Calculated properties

Compound; Symmetry; System; Theory; Remark; Vacuum work function [eV]; lab value
MoVS₄; -; Va_S⁰ (next to 1 Mo and 2 V) in a sheet, 36-atom cell; HSE06 hybrid DFT; -; 5.89; -
Ir₅Rh₄(010) surface; Immm, no. 71; 8.1 Å film; DFT (PBEsol); -; 4.92; -
LaNiSi₂; -; (112̄0)-oriented film, about 8 Å thick (on the ordered crystal's own axes), with Y for the outermost La; HSE06 hybrid DFT; -; 4.22; -
Pt₅NiCu₄(110) surface; P4/mmm, no. 123; 5.8 Å film; HSE06 hybrid DFT; doubtful; 5.10; -
LiCu₂Si(110) surface; Fm3̄m, no. 225; 8.0 Å film; HSE12s; -; 4.04; -
WB₄(101̄0) surface; P6₃/mmc, no. 194; 10.2 Å film; MS-PBEl; -; 5.24; -
Ag₅Cu(112̄0) surface; P3̄m1, no. 164; 8.5 Å film; DFT (PBEsol); doubtful; 4.33; -
FeCoPt; Imm2; (100) surface, 5.3 Å film; r2SCAN meta-GGA; -; 4.51; -
RbPdF₆; -; (112̄0)-oriented film, about 8 Å thick (on the ordered crystal's own axes), with Br for the outermost F; WC; -; 6.12; -
Ti4N3; I4/mmm; (100) surface, 4.2 Å film; HISS; doubtful; 2.80; -
NbPd; -; (100)-oriented film, about 9 Å thick (on the ordered crystal's own axes), with Ta for the outermost Nb; v2-sregTM; -; 4.63; -
HfTi₂O(100) surface; Cmmm, no. 65; 4.6 Å film; DFT (PBEsol); -; 3.89; -
D022 NbAl₃(100) surface; -; 5.7 Å film; rev-vdW-DF2; -; 4.56; -
TaSe₂; R3̄m, no. 166; free-standing 2D crystal, 3 layers; r2SCAN+D3(BJ); -; 4.78; TaSe2 (P63/mmc): work function 5.5 eV (film, 4 layers, in-situ ultraviolet photoemission)
Ba₃Ga₂; -; (110)-oriented film, about 12 Å thick, with Ca for the outermost Ba; r2SCAN meta-GGA; -; 2.47; -
Co₅NiGa₆(010) surface; Cmmm, no. 65; 6.0 Å film; HISS; doubtful; 4.62; -